{"formula": "CuBiZrS4", "sg": "Imma", "xc": "DFT-PBEsol", "remark": "doubtful: the gap is so narrow that the bands may be crossed or inverted", "computed minimum direct band gap [eV]": 0.284}
{"formula": "BeNaAgSiSe4", "sg": "I-4", "xc": "DFT-HSE06", "computed minimum direct band gap [eV]": 2.677}
{"formula": "NaAgPtH6", "sg": "P312", "xc": "TASK", "computed minimum direct band gap [eV]": 3.758}
{"formula": "InAl2P2Bi", "sg": "I-4m2", "case": "in the InAl2P2Sb lattice", "xc": "DFT-HSE06", "computed minimum direct band gap [eV]": 1.205}
{"formula": "HfZrTi2Ni4Ge4", "sg": "Pm", "case": "+3.38% shear strain between [010] and [001]", "xc": "N12-SX", "computed minimum direct band gap [eV]": 0.701}
{"formula": "In3GaSe2S2", "sg": "Cm", "xc": "B1WC", "computed minimum direct band gap [eV]": 2.246}
{"formula": "KInO2", "sg": "R-3m", "case": "in the KLuO2 lattice", "xc": "B3LYP", "computed minimum direct band gap [eV]": 3.668}
{"formula": "alpha-PbO2-type GeO2", "case": "[001]–[010] shear strain: +1.8%", "xc": "DFT-HSE06", "computed minimum direct band gap [eV]": 4.068, "strain-induced change in total energy [meV per atom]": 1.287, "shearing stress (τ) [GPa]": 2.520, "observed": "unstrained GeO2 (rutile, P42/mnm): band gap = 4.68 eV (10 K, optical absorption)"}
{"formula": "MgGeF6", "sg": "Fm-3m", "xc": "GW (G0W0@r²SCAN)", "computed minimum direct band gap [eV]": 11.17}
{"formula": "lime (CaO)", "xc": "DFT (LDA)", "computed minimum direct band gap [eV]": 3.856, "observed": "smallest direct gap = 7.08 eV (assigned to Γ though others put the least direct gap at X, at an unstated temperature)"}
{"formula": "orthorhombic Sb2Se3", "sg": "Pnma", "xc": "RS-DDH", "computed minimum direct band gap [eV]": 1.284, "observed": "smallest direct gap = 1.17 eV (orthorhombic, 298 K)"}
{"formula": "AgGaGeSeS3", "sg": "P1", "xc": "r²SCANh", "computed minimum direct band gap [eV]": 2.937}